{"formula": "hexagonal AgAl", "sg": "P-6m2", "case": "+2% biaxial strain in the (0001) plane, other dimensions held", "xc": "PBE+SOC", "calculated energy gap [eV]": 0.0}
{"formula": "trigonal Ga2SbAs", "sg": "P3m1", "observed": "GaAs0.5Sb0.5 (alloy, F-43m): band gap 0.81 eV", "xc": "PBEsol+D3(BJ)", "calculated energy gap [eV]": 0.0}
{"formula": "InGa", "sg": "Aem2", "case": "-1.2% uniaxial strain along [001]", "xc": "PBE", "calculated energy gap [eV]": 0.0}
{"formula": "monoclinic GaAlN2", "sg": "Pm", "case": "-1.5% biaxial strain in the (100) plane", "xc": "PW91", "calculated energy gap [eV]": 1.9}
{"formula": "PbSe", "case": "sheet", "xc": "r²SCAN", "calculated energy gap [eV]": 2.4}
{"formula": "trigonal Pb2Zn2S3Se", "sg": "P3m1", "xc": "LDA (VWN)", "calculated energy gap [eV]": 0.6}
{"formula": "trigonal WMoS2Se2", "sg": "P3m1", "case": "-4.5% biaxial strain in the (0001) plane, other dimensions held", "observed": "WMoS2Se2 (alloy, P63/mmc): optical gap 1.74 eV (nanostructure, UV-Vis absorbance)", "xc": "r²SCAN+D3(BJ)", "calculated energy gap [eV]": 1.0}
{"formula": "monoclinic Nb3TiO8", "sg": "P2/m", "case": "-1.5% uniaxial strain along [001]", "xc": "LDA", "calculated energy gap [eV]": 0.0}
{"formula": "3R-MoSSe", "sg": "R3m", "observed": "MoSSe (P3m1): band gap 1.96 eV (film, 1 layer, 13 K, scanning tunnelling spectroscopy)", "xc": "LDA", "calculated energy gap [eV]": 0.7}
{"formula": "triclinic H2SeO3", "sg": "P1", "case": "at 2 GPa", "xc": "LDA", "calculated energy gap [eV]": 4.1}
{"formula": "Nb2Mo2S5Se3", "case": "two-dimensional crystal, +3% biaxial strain in its plane", "xc": "PW91", "calculated energy gap [eV]": 0.0}
{"formula": "rhombohedral NaInS2", "sg": "R-3m", "case": "+1.2% biaxial strain in the (0001) plane", "observed": "unstrained NaInS2 (R-3m): band gap 2.3 eV", "xc": "LDA", "calculated energy gap [eV]": 1.7}